Q: What does r2SCAN give for Hf(La) in ordered Mg0.5Zn0.5La (space group P4/mmm) (1 in 16)?
A: The substitution energy is 1.2 eV.

Task: estimate the HISS+SOC result for ordered Hg0.4Zn0.6S(100) (space group Imm2) (5.9 Å film).
Answer: calculated band gap Eg 3.1 eV

Task: estimate the rVV10 result for a nanosheet of Nb2Sn3S7Se3 (space group Cm) (2 layers).
Answer: energy of cleavage 0.4 J m⁻²

Task: estimate the optB88-vdW result for Cd(Au) (next to 7 Al) in CoAu3Al6 (space group P3m1) (1 in 12) (remark: doubtful: it includes the strain energy of another functional's geometry).
Answer: substitution energy 1.9 eV

Task: estimate the PBEsol result for holmium orthovanadate (space group I4_1/amd).
Answer: largest local magnetic moment (spin contribution) 3.873 μ_B

Task: estimate the PBE0 result for ZrSi3O8 (space group Cmmm).
Answer: calculated largest Eg near the Fermi energy 5.505 eV and calculated energy gap between occupied and unoccupied states 5.505 eV

Q: What does HSE06 give for Be3ZnTe2S2 (space group Cmm2)?
A: The calculated band gap Eg is 2.2 eV.

Q: What does r2SCAN give for Pt3SeTe5(10-10) (space group P31m) (6.0 Å film)?
A: The density of states N(E) averaged over approximately EF ± 0.2 eV is 0.672 states/eV per atom.

Q: What does r2SCAN+rVV10 give for HgZn2Se2Te (space group P3m1)?
A: The calculated lowest direct bandgap is 0.429 eV.

Q: What does r2SCAN give for MgRh2(10-10) (space group P6_3/mmc) (8.8 Å film)?
A: The specific surface energy is 1.7 J m⁻².

Q: What does PBEsol give for C(N) (site 2 of 3) in calcium nitride (space group C2/m) (1 in 12) (remark: doubtful)?
A: The calculated largest Eg near the Fermi energy is 0.791 eV.
Measurements on undoped Ca3N2 (α, anti-bixbyite, Ia-3) find a band gap of 1.55 eV.

Task: estimate the MACE-MPA-0 (machine-learned potential) result for Ba4AsSe2 (space group Cmcm).
Answer: lowest zone-centre optic mode frequency (negative when imaginary) -31.16 cm⁻¹

Q: What does r2SCAN give for a neutral Cu interstitial in InGa5Al2N8 (space group P3m1) (48-atom cell, from the pure elements)?
A: The formation energy is 4.4 eV.

Q: What does HSE12s give for a neutral Ti vacancy in Ti3ZnN (space group P63/mmc) (30-atom cell)?
A: The density of states N(E) averaged over approximately EF ± 0.4 eV is 0.421 states/eV per atom.

Task: estimate the r2SCAN result for HfMoO4(110) (space group I4_1/amd) (5.3 Å film).
Answer: ionization potential (IP) 4.3 eV

Q: What does SG4 give for PtNiZn3(001) (space group C2/c) (6.4 Å film)?
A: The vacuum work function is 4.7 eV.

Q: What does PBEsol give for Si3CSn2 (space group Cm)?
A: The bulk modulus is 88 GPa.

Task: estimate the r2SCAN result for Ta(Mo) in ordered W0.875Mo0.125 (space group R-3m) (1 in 4) (remark: doubtful).
Answer: substitution energy -0.6 eV

Q: What does PBEsol give for CuPt-ordered In0.5Ga0.5Sb(11-20) (6.7 Å film)?
A: The vacuum work function is 4.6 eV.

Task: estimate the HSE06 result for the (10-10) surface of Ca3PtAl3Sn2 (space group P-62m) (6.3 Å film).
Answer: vacuum work function 3.6 eV

Task: estimate the r2SCAN result for Pd4CdGa (space group P1).
Answer: density 10.74 g cm⁻³, mean nearest-neighbour (NN) spacing 2.613 Å, average distance from Cd to its 12 nearest neighbors 2.879 Å and average distance from Ga to its 12 nearest neighbors 2.842 Å

Task: estimate the HSE06 result for N(O) (site 1 of 2) in Sc2CoSnO6 (space group R3) (1 in 24) (remark: doubtful).
Answer: calculated largest Eg near the Fermi energy 2.670 eV

Q: What does HSE06 give for Zr(Th) in thorium nitride fluoride (space group R-3m) (1 in 8)?
A: The calculated largest Eg near the Fermi energy is 3.299 eV and the calculated energy gap between occupied and unoccupied states is 3.299 eV.
When undoped ThNF (R-3m) is measured, the band gap is 3.0 eV (approximate experimental value).

Task: estimate the r2SCAN+D3(BJ) result for As(Te) (site 1 of 2) in SnPtS3Te (space group Cm) (1 in 4).
Answer: unit-cell parameter a 25.06 Å, unit-cell parameter b 3.607 Å, c 6.406 Å, average bond length at the dopant site (3 nearest neighbors) 2.518 Å and relative change in mean atomic volume -1.646 %